- ordered W0.5Mo0.5O3 (space group No. 63), -4.5% biaxial strain parallel to (001): GGA-PBE total energy per atom referenced to zero strain 69.18 meV/atom, mean in-plane stress (negative in compression) -18.59 GPa
- LaMn2Ag3 (space group No. 191): GGA-PBE net magnetic moment μ 1.29 μB/atom
- ordered WGe0.5Si1.5 (space group No. 38), -1.5% biaxial strain parallel to (001): DFT-LDA DOS near EF (about ±0.2 eV) 0.133 states/eV per atom
- ordered In0.5Ga0.5Se, 2D sheet: rSCAN (remark: doubtful) electron affinity (EA) 4.04 eV
- high-temperature hexagonal CsCuCl3, lattice parameters set to CsCuBr3 values: GGA-PBEsol (remark: doubtful) DOS near EF (about ±0.2 eV) 0.861 states/eV per atom, degree of spin polarisation around EF -97.30 %, maximum local spin moment 0.523 μ_B [observed: unstrained CsCuCl3 (hexagonal, P6122): ordered moment = 0.58 μB (for Cu, 4.2 K)]
- La2Mn3Ir3Ge4 (space group P2/m), -1.5% biaxial strain in the (001) plane: GGA-PBEsol (remark: doubtful) total energy per atom referenced to zero strain 6.720 meV/atom
- ordered CuS0.5Se0.5 (space group No. 187), at 9 GPa: WC volume 16.8 Å^3/atom
- TiBiAl2O6 (space group No. 146), shear strain of +4.5% between the [11-20] and [1-100] directions: GGA-PBEsol maximum local spin moment 0.813 μ_B, total energy per atom referenced to zero strain 3.970 meV/atom, τ 3.680 GPa
- cubic perovskite CsCaCl3 (space group Pm-3m): HSEsol computed min. direct gap 6.707 eV
- MoO2Br2 (space group Cc): rev-vdW-DF2 lattice parameter along the a axis 15.54 angstrom, b-axis length 3.908 angstrom, c lattice constant 7.650 angstrom, density ρ 4.243 g/cc, average distance from each atom to its closest neighbor 2.039 angstrom, interaxial angle β in the conventional cell 104.1 degrees [observed: a = 15.223, b = 3.906, c = 7.711 Å (295 K, on the paper's own axes)]
- pyrite CuS2, starting from the P21 structure: SevenNet-l3i5 (machine-learned potential) (remark: doubtful: it includes the strain energy of another functional's geometry) relative energy E_rel (reference: Pnnm structure) -5.28 meV/atom
- ZnSnS2 (space group No. 166): WC softest optical mode frequency at q = 0 (negative if unstable) 48.22 cm⁻¹
- In3PAs2 (space group No. 119), +3% biaxial strain parallel to (001): GFN1-xTB (tight binding) total energy per atom referenced to zero strain 8.008 meV/atom, mean in-plane stress (negative in compression) 1.545 GPa
- BaSrHfSnO6 (space group No. 47): GGA-PBE electron effective mass 0.35 m_0
- BaZrSb6 (space group No. 12), +2.4% biaxial strain parallel to (001): GGA-PBE lattice parameter along the a axis 15.64 angstrom, b-axis length 4.409 angstrom, c lattice constant 9.529 angstrom, density ρ 6.027 g/cc, average distance from each atom to its closest neighbor 2.990 angstrom, shortest center-to-vertex distance in the Sb coordination polyhedron 2.871 angstrom
- Ga2CS (space group P3m1): GGA-PBE electron effective mass 0.15 m_0
- Au6HgSn (space group No. 166): SevenNet-l3i5 (machine-learned potential) volume 19.5 Å^3/atom
- Pb2PNbO6 (space group No. 25): GGA-PBEsol density ρ 7.555 g/cc, average distance from each atom to its closest neighbor 1.947 angstrom, lattice parameter along the a axis 3.952 angstrom, b-axis length 8.122 angstrom, c lattice constant 4.343 angstrom, avg. 1NN shell distance (P site) 1.549 angstrom
- Ag2PbGeO4 (space group Ama2): MACE-MPA-0 (machine-learned potential) (remark: without LO-TO splitting) highest phonon wavenumber at q = 0 (without LO–TO splitting) 628 cm⁻¹
- SnGe3Se3Te (space group No. 6): DFT-LDA harmonic mean of the directional hole effective masses 0.325 m_0
- ZnPtO3 (space group No. 63), at 4 GPa: RPBE electron effective mass 0.97 m_0
- Co2Cu3Al3 (space group No. 187): GGA-PBE volume 13.2 Å^3/atom
- Cu2Pt3 (space group No. 164): GGA-PBE formation energy 0.13 eV atom⁻¹
- SnS2, sheet: rSCAN electron affinity (EA) 5.21 eV
- Mg2Cd2P2BrCl (space group No. 5), +1.5% [010] uniaxial strain: PET-OMAD-S (machine-learned potential) volume 27.4 Å^3/atom
- LuGaO3 (space group No. 185): r²SCAN elastic constant C44 115.3 GPa, Poisson's ratio νH in the Hill approximation 0.297, polycrystalline longitudinal sound velocity 6.043 km s⁻¹, vt (polycrystal) 3.250 km s⁻¹, elastic Debye temperature θD 474.4 K
- Ga2AlBN4 (space group No. 8): MACE-MPA-0 (machine-learned potential) volume 9.9 Å^3/atom
- Sc5AlIn2N8 (space group P2), -1.5% biaxial strain in the (001) plane: GGA-PBEsol volume 11.0 Å^3/atom
- FeI2, sheet: GGA-PBE average distance from each atom to its closest neighbor 2.833 angstrom, height difference Δz between the highest and lowest atoms 3.228 angstrom, lattice parameter along the a axis 4.031 angstrom, average I-site bond length (3 nearest neighbors) 2.833 angstrom
- Pb2HfTiO6 (space group No. 123), lattice parameters set to Pb2HfZrO6 values: revPBE computed min. direct gap 1.741 eV
- WSSe (space group No. 160): PBE+D3(BJ) computed min. direct gap 1.793 eV [observed: WSSe (alloy, P63/mmc): optical gap = 1.77 eV (1 layer, micro-photoluminescence peak)]
- Ag2NiCrF7 (space group No. 74): r²SCAN net magnetic moment μ 0.46 μB/atom